With DD-r2SCANH, we obtain for MgTe2 (magnesium ditelluride) (#58) a computed E_gap of 1.5 eV. Calculations on Mo2PtAu (Cmmm) with HISS yield a computed E_gap of 0.0 eV. Calculations on HfZrO4 (hafnium zirconate) (#13) with HSE06 yield a computed E_gap of 5.8 eV. With HSE06, we obtain for Co2AgSn4 intermetallic (#166) a computed E_gap of 0.0 eV. With PBEsol, we obtain for K4ZnBiSb (potassium zinc bismuth antimonide) (#160) a computed E_gap of 0.7 eV. With r2SCAN, we obtain for Ta2NbN3 (tantalum niobium nitride) (#194) a computed E_gap of 0.0 eV. Calculations on VHfSi2O7 (#5) (at 3 GPa) with HISS yield a computed E_gap of 4.4 eV. With HSE06, we obtain for Zn3CdTe4 (zinc cadmium telluride) (#215) a computed E_gap of 2.0 eV. With PBEsol, we obtain for Ga3P2Sb (I-4m2) (+2.4% biaxial strain in the (001) plane, other dimensions held) a computed E_gap of 0.3 eV. Experiment gives Ga3P2Sb (alloy, F-43m) a band gap of 1.7 eV (film, spectroscopic ellipsometry). With HSE06, we obtain for PdCd2 (P-3m1) a computed E_gap of 0.0 eV. With mBEEF, we obtain for ZrTe (zirconium monotelluride) (#129) (remark: doubtful: it relaxed to a cell whose proportions differ from the given one's by over 8%) a computed E_gap of 0.0 eV. Calculations on Hg2Pb4Se2TeS3 (#5) with WC yield a computed E_gap of 0.3 eV. Calculations on InGaAl2N4 (Amm2) with r2SCAN yield a computed E_gap of 2.1 eV. Calculations on AlGaSb2 (R3m) (2 + 2 superlattice) with PBEsol yield a computed E_gap of 0.4 eV. With r2SCAN, we obtain for MgCu2Zn3 intermetallic (#65) a computed E_gap of 0.0 eV. Calculations on chalcopyrite magnesium silicon diphosphide with DD-PBE0+SOC yield a computed E_gap of 2.0 eV. Experiment gives it a band gap of 2.34 eV (chalcopyrite, UV-vis-NIR transmittance). Calculations on Hg2PbSrO2S2 (#156) with r2SCAN+rVV10 yield a computed E_gap of 1.5 eV. Calculations on AuAg intermetallic (#227) with PBEsol+SOC yield a computed E_gap of 0.0 eV. With PBEsol, we obtain for magnesite (MgCO3) (R-3c) (-1.5% biaxial strain in the (0001) plane) a computed E_gap of 4.9 eV. Calculations on In5Al3N8 (indium aluminum nitride) (#8) with MS0 yield a computed E_gap of 0.7 eV. Calculations on Ti2TaSb (titanium tantalum antimonide) (#123) (in the Ti2TaBi lattice) with HSE06 yield a computed E_gap of 0.0 eV. Calculations on Hf2GeN (#194) (+1.2% equibiaxial strain in (0001)) with r2SCAN-L yield a computed E_gap of 0.0 eV. With WC, we obtain for Hg2Cd2SeS2Te (#6) a computed E_gap of 0.0 eV. With PBE0, we obtain for HgCd2S2Se (I-4m2) a computed E_gap of 1.8 eV. Calculations on TiRu4Pt intermetallic (#216) (in the TiCo4Pt lattice) with SCAN+rVV10 yield a computed E_gap of 0.0 eV. With r2SCAN+D3(BJ), we obtain for COSe (#160) a computed E_gap of 4.2 eV. With HSE06, we obtain for Sr4CdHgAs4 (Cm) (+1% biaxial strain in the (001) plane) a computed E_gap of 0.8 eV. Calculations on K2NiF4-type MgRb2F4 (#139) with HSE06 yield a computed E_gap of 8.5 eV. With N12-SX, we obtain for Be2ZnHgS4 (beryllium zinc mercury sulfide) (#111) (+1% equibiaxial strain in (001)) a computed E_gap of 3.1 eV. Calculations on gamma-Ge3N4 (Fd-3m) (+1.5% uniaxial strain along [111]) with MN15 yield a computed E_gap of 5.0 eV. Calculations on Au2Ca2SeTeF2 (#99) (in the Ca2Ag2SeTeF2 lattice) with r2SCAN+rVV10 yield a computed E_gap of 0.6 eV. With LDA, we obtain for Nb4CN3 (#6) a computed E_gap of 0.0 eV.